Calculated properties

| Crystal | Space group | Case | measured | Method | Remark | Result |
|---|---|---|---|---|---|---|
| MgCo2O3 | Imm2, orthorhombic | - | - | PBEsol | not the ground state | volume 11.4 Å^3/atom |
| alpha-Si3N4 | - | biaxially strained by -3% in the (0001) plane | unstrained Si3N4 (P31c): optical gap = 5.6 eV (powder, diffuse reflectance edge) | HSE06 | - | calculated E_g^dir 6.694 eV |
| alpha-NiS | - | +2.4% [11-20]/[1-100] shear strain | unstrained NiS (R3m): highest zone-centre phonon = 370 cm⁻¹ (Raman) | CHGNet 0.3.0 (machine-learned potential) | without LO-TO splitting | highest optical phonon frequency at Γ 160 1/cm |
| MnFe3B4 | Pm, monoclinic | biaxially strained by -1% in the (001) plane | - | r2SCAN | - | density of electronic states g(E) within roughly 0.2 eV on either side of the Fermi level 0.528 states/eV per atom; spin polarization P close to the Fermi level -27.83 %; largest single-site spin moment (m_max) 2.229 Bohr magnetons |